## SrSi2 [R-3m]
r2SCAN results
energy of formation: -0.40 eV/atom
expt.: SrSi2 (I41/amd): formation enthalpy = -120.9 kJ/mol, or -0.4177 eV/atom (298 K, Knudsen effusion mass spectrometry and weight loss)

## Li2Co3NbO8 [R-3m]
LDA results
mean electron mass: 1.22 m_e

## In2GaAlO6 [P-6m2]
r2SCAN results
mean electron mass: 0.25 m_e

## fluorite-type CoSi2, under uniaxial strain of +2.4% in the [111] direction
CHGNet 0.3.0 (machine-learned potential) results
remark: without LO-TO splitting
top optical phonon: 235 cm-1